DFT results

[MACE-MPA-0 (machine-learned potential)] Ta₂WN₃ (No. 174): elastic modulus C11 = 319.9 GPa, elastic modulus C12 = 393.8 GPa, elastic modulus C13 = 230.0 GPa, elastic modulus C33 = 476.2 GPa, elastic modulus C44 = 78.52 GPa
[DFT-PBEsol] GaBO₃ (No. 167), on the lattice of LuBO3: elastic modulus C11 = -152.9 GPa, elastic modulus C12 = 327.3 GPa, elastic modulus C13 = -29.74 GPa, elastic modulus C33 = 96.03 GPa, elastic modulus C44 = -40.91 GPa
[DFT-PBEsol] V2TlS2 (I4/mmm) (remark: doubtful: the cell is unstable against strain in DFT): elastic modulus C11 = 101.3 GPa, elastic modulus C12 = 120.9 GPa, elastic modulus C13 = 40.36 GPa, elastic modulus C33 = 79.24 GPa, elastic modulus C44 = 23.16 GPa
[MACE-MPA-0 (machine-learned potential)] TaNb₂ (No. 139): elastic modulus C11 = 228.1 GPa, elastic modulus C12 = 136.4 GPa, elastic modulus C13 = 136.3 GPa, elastic modulus C33 = 236.7 GPa, elastic modulus C44 = -1.00 GPa
[DFT-PBEsol] AgCu₂Al (No. 187) (remark: doubtful: the cell is unstable against strain in DFT): elastic modulus C11 = 87.42 GPa, elastic modulus C12 = 126.3 GPa, elastic modulus C13 = 83.79 GPa, elastic modulus C33 = 161.2 GPa, elastic modulus C44 = 31.39 GPa
[DFT-PBE] B1 LaS: elastic modulus C11 = 195.2 GPa, elastic modulus C12 = 26.58 GPa, elastic modulus C44 = 19.80 GPa, Voigt-Reuss-Hill Poisson ratio ν_VRH = 0.305, polycrystalline P-wave velocity = 4.883 km/s, transverse sound velocity vt of the polycrystalline aggregate = 2.586 km/s
[PET-OMAD-S (machine-learned potential)] ScMg₄ (No. 87): elastic modulus C11 = 61.95 GPa, elastic modulus C12 = 21.91 GPa, elastic modulus C13 = 31.80 GPa, elastic modulus C33 = 62.66 GPa, elastic modulus C44 = 32.17 GPa
[DFT-PBEsol] SnZnSe2 (P-4m2) (remark: doubtful: the cell is unstable against strain in DFT): elastic modulus C11 = 56.33 GPa, elastic modulus C12 = 27.55 GPa, elastic modulus C13 = 44.52 GPa, elastic modulus C33 = 79.37 GPa, elastic modulus C44 = -54.48 GPa
[PET-OMAD-S (machine-learned potential)] LaZn (No. 221), at 4 GPa: elastic modulus C11 = 57.27 GPa, elastic modulus C12 = 72.67 GPa, elastic modulus C44 = 37.42 GPa
[PET-MAD-S 1.6 (machine-learned potential)] CuAg2Sn (Fm-3m): elastic modulus C11 = 77.40 GPa, elastic modulus C12 = 89.81 GPa, elastic modulus C44 = 36.47 GPa
[PET-OMAD-S (machine-learned potential)] LuYO₃ (No. 156): elastic modulus C11 = 222.8 GPa, elastic modulus C12 = 130.5 GPa, elastic modulus C13 = 125.9 GPa, elastic modulus C33 = 202.3 GPa, elastic modulus C44 = -0.52 GPa
[DFT-PBEsol] GaCuS₂ (No. 156) (remark: doubtful: the cell is unstable against strain in DFT): elastic modulus C11 = 101.8 GPa, elastic modulus C12 = 101.5 GPa, elastic modulus C13 = 65.86 GPa, elastic modulus C33 = 192.5 GPa, elastic modulus C44 = 3.88 GPa
[DFT-r2SCAN] NbW₃ (No. 221) (remark: doubtful: the cell is unstable against strain in DFT): elastic modulus C11 = -122.3 GPa, elastic modulus C12 = 451.8 GPa, elastic modulus C44 = -258.7 GPa
[SevenNet-l3i5 (machine-learned potential)] ZrVSi₂ (No. 123): elastic modulus C11 = 163.2 GPa, elastic modulus C12 = 168.6 GPa, elastic modulus C13 = 30.27 GPa, elastic modulus C33 = 301.7 GPa, elastic modulus C44 = -12.02 GPa
[DFT (LDA)] LiHgN (F-43m) (remark: doubtful: the cell is unstable against strain in DFT): elastic modulus C11 = 178.3 GPa, elastic modulus C12 = 63.53 GPa, elastic modulus C44 = -53.16 GPa
[DFT-PBEsol] NaNCO (No. 160): elastic modulus C11 = 35.13 GPa, elastic modulus C12 = 13.10 GPa, elastic modulus C13 = 20.40 GPa, elastic modulus C33 = 90.81 GPa, elastic modulus C44 = 0.56 GPa
[MACE-MPA-0 (machine-learned potential)] TiTaSi2 (P4/mmm) (remark: doubtful: the cell is unstable against strain in DFT): elastic modulus C11 = 258.4 GPa, elastic modulus C12 = 72.72 GPa, elastic modulus C13 = 155.2 GPa, elastic modulus C33 = 253.6 GPa, elastic modulus C44 = 60.15 GPa
[MACE-MPA-0 (machine-learned potential)] VNb (Pm-3m): elastic modulus C11 = 229.6 GPa, elastic modulus C12 = 110.6 GPa, elastic modulus C44 = -8.57 GPa
[DFT-PBEsol] TiWCuNi (No. 216) (remark: doubtful: the cell is unstable against strain in DFT): elastic modulus C11 = 194.0 GPa, elastic modulus C12 = 222.0 GPa, elastic modulus C44 = 54.43 GPa
[EAM (force field)] MoCoNiCu (No. 119): elastic modulus C11 = 111.3 GPa, elastic modulus C12 = 203.1 GPa, elastic modulus C13 = 121.0 GPa, elastic modulus C33 = 178.6 GPa, elastic modulus C44 = 72.98 GPa
[PET-MAD-S 1.6 (machine-learned potential)] TaSiB₂ (No. 166) (remark: doubtful: the cell is unstable against strain in DFT): elastic modulus C11 = 325.0 GPa, elastic modulus C12 = 118.7 GPa, elastic modulus C13 = 144.9 GPa, elastic modulus C33 = 286.7 GPa, elastic modulus C44 = -51.56 GPa
[SevenNet-l3i5 (machine-learned potential)] Mg₃S₂ (No. 155) (remark: doubtful: the cell is unstable against strain in DFT): elastic modulus C11 = 39.13 GPa, elastic modulus C12 = 26.75 GPa, elastic modulus C13 = 24.61 GPa, elastic modulus C33 = 72.32 GPa, elastic modulus C44 = -29.78 GPa
[PET-OMat-S (machine-learned potential)] PbZn₂S₂Se (No. 119) (remark: doubtful: the cell is unstable against strain in DFT): elastic modulus C11 = 73.31 GPa, elastic modulus C12 = 25.59 GPa, elastic modulus C13 = 43.65 GPa, elastic modulus C33 = 76.26 GPa, elastic modulus C44 = -48.83 GPa
[DFT-PBE] Au: elastic modulus C11 = 156.8 GPa, elastic modulus C12 = 134.4 GPa, elastic modulus C44 = 39.09 GPa, Voigt-Reuss-Hill Poisson ratio ν_VRH = 0.421, polycrystalline P-wave velocity = 3.108 km/s, transverse sound velocity vt of the polycrystalline aggregate = 1.149 km/s [experiment: C11 196 GPa (single crystal), C12 163 GPa (fcc, 298 K), C44 45.4 GPa (single crystal, 0 K), Poisson's ratio 0.44 (annealed), longitudinal speed of sound 3316 m/s, transverse speed of sound 1200 m/s (293 K, hard-drawn)]